DFT results

Ge2SeTe (space group Cm), (010) surface, 6.1 Å film / DFT (PBEsol) / surface energy σ 0.45 J/m^2
ilmenite-type NiTiO3 / DFT (PBEsol) (remark: not the ground state) / largest on-site spin moment 1.506 μ_B [expt.: ordered moment = 2.25 μB (powder, for Ni, neutron diffraction)]
ordered PbS0.625Se0.375 (space group No. 8), Sb at the Se position (SbSe) (site 3 of 3), doped with 16.7% antimony / AM05 (remark: doubtful) / net magnetic moment of the simulation cell (spin only) 0.000 μ_B / largest on-site spin moment 0.000 μ_B
Mg3Ag3Zn2 (space group Immm) / DFT (PBEsol) / V/N 16.8 Å³ per atom